{"compound": "Co1 Nb2 Se6", "space_group": "C2/m", "method": "PBEsol+DMFT", "theoretical bandgap energy [eV]": 0.00}
{"compound": "As4 Hf1 Nb1 Ti4 Zr2", "space_group": "Amm2", "method": "HSE06 hybrid DFT", "theoretical bandgap energy [eV]": 0.00}
{"compound": "PbGe5SSe5", "space_group": "Pm", "method": "HSE06 hybrid DFT", "theoretical bandgap energy [eV]": 0.52}
{"compound": "Co2 Hf3 Zn3", "space_group": "P-62m", "method": "PBEsol+DMFT", "theoretical bandgap energy [eV]": 0.00}
{"compound": "niobium metal(001) slab", "space_group": "Cccm", "system": "slab thickness = 4.8 Å", "method": "HSE06 hybrid DFT", "theoretical bandgap energy [eV]": 0.00, "measured": "bulk Nb (phase not stated): band gap = 0 eV (a metal, no gap)"}
{"compound": "Cu2 Hf1 Se3", "space_group": "P21/m", "method": "r²SCAN+D3(BJ)", "theoretical bandgap energy [eV]": 0.59}
{"compound": "CaZnSn", "space_group": "F-43m", "system": "(110) surface, 4.7 Å film", "method": "HSE06 hybrid DFT", "theoretical bandgap energy [eV]": 0.00}
{"compound": "O6 Re1 W1", "space_group": "Amm2", "system": "nanosheet, 1-layer slab", "method": "rev-vdW-DF2", "theoretical bandgap energy [eV]": 0.00}
{"compound": "Cu2 Si2 Yb1(100) slab", "space_group": "I4/mmm", "system": "slab thickness = 7.8 Å", "method": "HSE06 hybrid DFT", "theoretical bandgap energy [eV]": 0.00, "measured": "bulk Cu2 Si2 Yb1 (I4/mmm): band gap = 0 eV (a metal, no gap)"}
{"compound": "double perovskite CaHe2ZrF6(110) slab", "system": "slab thickness = 9.0 Å", "method": "GGA-PBEsol", "theoretical bandgap energy [eV]": 4.99}
{"compound": "Al1 Ca1 La1 S4", "space_group": "P21/m", "method": "PBEsol0", "theoretical bandgap energy [eV]": 3.17}
{"compound": "PdAu2Sn2", "space_group": "C2/c", "method": "HISS", "theoretical bandgap energy [eV]": 0.00}
{"compound": "Mg4IrCu", "space_group": "P4/mmm", "method": "HSE06 hybrid DFT", "theoretical bandgap energy [eV]": 0.00}
{"compound": "Pt8 V1(110) slab", "space_group": "I4/mmm", "system": "slab thickness = 11.7 Å", "method": "HSE06 hybrid DFT", "theoretical bandgap energy [eV]": 0.00}
{"compound": "PdAu4Al", "space_group": "Amm2", "system": "(010) surface, 6.0 Å film", "method": "HSE06 hybrid DFT", "theoretical bandgap energy [eV]": 0.00}
{"compound": "V3Ga2", "space_group": "P4/mbm", "system": "(100) surface, 9.8 Å film", "method": "HISS", "theoretical bandgap energy [eV]": 0.00}
{"compound": "Ag5Se2S", "space_group": "Imm2", "system": "(100) surface, 8.8 Å film", "method": "HSE06 hybrid DFT", "theoretical bandgap energy [eV]": 0.00}
{"compound": "C3 Hf2 N1 V2", "space_group": "C2/m", "method": "HISS+SOC", "theoretical bandgap energy [eV]": 0.00}
{"compound": "Ag2 Al2 Cu1", "space_group": "R3m", "method": "GGA-PBEsol", "theoretical bandgap energy [eV]": 0.00}
{"compound": "Ge1 Hf1 Ru2(110) slab", "space_group": "Fm-3m", "system": "slab thickness = 6.6 Å", "method": "BLYP", "theoretical bandgap energy [eV]": 0.00}
{"compound": "Sr1 Zn2", "system": "(10-11) slab, thickness ≈ 14 Å", "method": "HSE06 hybrid DFT", "theoretical bandgap energy [eV]": 0.00}
{"compound": "Mg4 Mn1 Pd5(110) slab", "space_group": "P4/mmm", "system": "slab thickness = 6.4 Å", "method": "HSE06 hybrid DFT", "remark": "not the ground state", "theoretical bandgap energy [eV]": 0.00}
{"compound": "Co2 Sc3 Zr2", "system": "(001) slab, thickness ≈ 15 Å, indices referred to the ordered cell, Lu substituted for the outermost Sc", "method": "GGA-PBEsol", "theoretical bandgap energy [eV]": 0.00}
{"compound": "In2ZrF6", "space_group": "C2/m", "system": "(010) surface, 15.5 Å film", "method": "BEEF-vdW", "theoretical bandgap energy [eV]": 3.38}